Q: What does optB86b-vdW give for CsLiAl4Sb2Te4 [I-4m2]?
A: The average volume per atom is 31.9 Å³/atom.

Q: What does r2SCAN give for Sc3O [R-3m]?
A: The average volume per atom is 19.1 Å³/atom.

Task: estimate the r2SCAN result for NbFeAl2 [Pbam].
Answer: average volume per atom 14.8 Å³/atom

Task: estimate the r2SCAN result for AgCu3O4 [Cmmm].
Answer: average volume per atom 11.7 Å³/atom

Q: What does r2SCAN+U give for LiMoO2 [R-3m]?
A: The average volume per atom is 10.2 Å³/atom.

Task: estimate the r2SCAN+rVV10 result for Sc2IrSbI2 [P3m1] (spin polarisation off).
Answer: average volume per atom 29.2 Å³/atom

Q: What does r2SCAN give for CoPd2Pt2 [P2/m]?
A: The average volume per atom is 14.5 Å³/atom.

Q: What does r2SCAN give for CsPt4Si4 [I4/m]?
A: The average volume per atom is 19.2 Å³/atom.

Task: estimate the r2SCAN result for half-Heusler TaFeSb.
Answer: average volume per atom 17.2 Å³/atom

Task: estimate the r2SCAN result for Hf2PbN [P63/mmc].
Answer: average volume per atom 17.2 Å³/atom

Task: estimate the r2SCAN result for SrNiBN [P4/nmm].
Answer: average volume per atom 13.2 Å³/atom

Experiment gives BeSiN2 (Pna21) a volume of 8.36 Å³/atom (diffraction).
Task: estimate the HSE06 result for chalcopyrite BeSiN2.
Answer: average volume per atom 8.3 Å³/atom

Q: What does r2SCAN give for LiThAl44Si14 [P4/m]?
A: The average volume per atom is 15.8 Å³/atom.

Task: estimate the r2SCAN result for CaNd4Sb4Te [I4/mmm].
Answer: average volume per atom 32.8 Å³/atom

Q: What does r2SCAN give for KTh2N3 [P-3m1]?
A: The average volume per atom is 19.1 Å³/atom.

As measured, NaNbO3 (Pbcm) has a volume of 11.89 Å³/atom (diffraction).
Q: What does r2SCAN give for NaNbO3 [P2/c]?
A: The average volume per atom is 14.2 Å³/atom.